{"compound": "Ta4FeRh", "space_group": "P4/mcc, no. 124", "method": "DFT-PBEsol", "elastic stiffness constant C33 [GPa]": 379.0, "elastic stiffness constant C44 [GPa]": 59.58, "Poisson's ratio (Hill)": 0.376, "aggregate compressional wave velocity VP [km s⁻¹]": 4.606, "aggregate shear-wave velocity VS [km s⁻¹]": 2.052, "θD from the mean sound velocity [K]": 273.8}
{"compound": "ScPd14Zn", "space_group": "P4/mmm, no. 123", "system": "neutral palladium-site vacancy (VPd) (site 2 of 5), pure-element reservoirs, 32-atom supercell", "method": "hybrid DFT (HSE06)", "remark": "doubtful: it includes the strain energy of another functional's geometry", "formation energy E_f [eV]": 1.13}
{"compound": "KNi2Sb2P2", "space_group": "Immm, no. 71", "method": "DFT-PBEsol", "K0 [GPa]": 71}
{"compound": "(110)-oriented Ir4Rh surface", "space_group": "I4/m, no. 87", "system": "12.8 Å thick", "method": "hybrid DFT (HSE06)", "computed band gap Eg [eV]": 0.00}
{"compound": "full-Heusler ScPd2Sn", "experimental value": "volume = 17.19 Å³/atom (diffraction)", "method": "DFT (r2SCAN)", "cell volume per atom [Å³ per atom]": 17.5}
{"compound": "(10-11)-oriented Li2UN2 surface", "space_group": "P-3m1, no. 164", "system": "10.5 Å thick", "method": "SCAN+rVV10", "magnetic moment [μ_B/atom]": 0.40}
{"compound": "Cs2UO2Cl4", "space_group": "C2/m", "system": "N substituting for O, 25% N", "method": "PBEsol+SOC", "total spin moment ms of the cell [μ_B]": 0.974, "maximum spin magnetic moment on a single atom [μ_B]": 0.561, "highest atom-resolved orbital moment mL in absolute value [μ_B]": 0.216}
{"compound": "Nb4Mo3Cr", "space_group": "P4/mmm", "system": "(110) surface, 9.0 Å film", "method": "DFT (r2SCAN)", "remark": "doubtful", "electronic DOS in a window of about ±0.2 eV centered on the Fermi energy [states/eV per atom]": 0.827}
{"compound": "K2WCl4Br2", "space_group": "I4/m, no. 87", "method": "SG4", "remark": "doubtful: the cells may be in different spin or electronic states, so their differences needn't come from the stated change", "electronic DOS in a window of about ±0.4 eV centered on the Fermi energy [states/eV per atom]": 0.810}
{"compound": "(110)-oriented Ti3S surface", "space_group": "Cmcm, no. 63", "system": "9.4 Å thick", "method": "DFT (r2SCAN)", "E_surf [J/m2]": 2.19}
{"compound": "Na2TlInS4", "space_group": "P2/m", "system": "Hg substituting for Tl, 1 in 4", "method": "DFT-PBEsol", "substitutional energy [eV]": 0.97}
{"compound": "(100)-oriented CsTl2NbTe4 surface", "space_group": "I-42m, no. 121", "system": "16.4 Å thick", "method": "hybrid DFT (HSE06)", "ionization energy [eV]": 5.59}